Simulation summary

When the lutetium hafnium arsenide LuHfAs2 in P-4m2 (without spin polarization) is calculated with r2SCAN meta-GGA, the E_form is -0.80 eV per atom.
When the sodium niobium nitride NaNbN2 in P63/mmc is calculated with r2SCAN meta-GGA, the E_form is -0.97 eV per atom.
We ran DFT (PBE) on the La-Sn compound La3Sn in Pm-3m and found that its E_form is -0.48 eV per atom.
We ran r2SCAN+D4 on AgBiSe2 in Pnma and found that its E_form is -0.28 eV per atom. In the lab, AgBiSe2 (P-3m1) shows a formation enthalpy of -94.1 kJ/mol (298 K, EMF).
We ran r2SCAN meta-GGA on MgSr2PoO6 in P21/c and found that its E_form is -2.30 eV per atom.
When the hafnium zirconium carbide Hf5Zr4C in P-3m1 is calculated with r2SCAN meta-GGA, the E_form is -0.17 eV per atom.
When the potassium rhodium oxide K9Rh2O9 in P1 is calculated with r2SCAN meta-GGA, the E_form is -1.27 eV per atom.
When the magnesium chromium sulfide MgCr3S4 in C2/c is calculated with r2SCAN meta-GGA, the E_form is -1.03 eV per atom.
We ran r2SCAN meta-GGA on NdMnCuGe2 in I-4m2 and found that its E_form is -0.59 eV per atom.
When zinc-blende barium monosulfide is calculated with r2SCAN+rVV10, the E_form is -2.11 eV per atom. As measured, BaS (Fm-3m) has a formation enthalpy of -460 kJ/mol (298 K, tabulated standard enthalpy).
When the lead gallium bromide PbGa2Br8 in C2/m is calculated with rev-vdW-DF2, the E_form is -0.82 eV per atom.
When caesium orthovanadate (Cs3VO4) in Pmmn is calculated with DFT (PBE), the E_form is -2.15 eV per atom.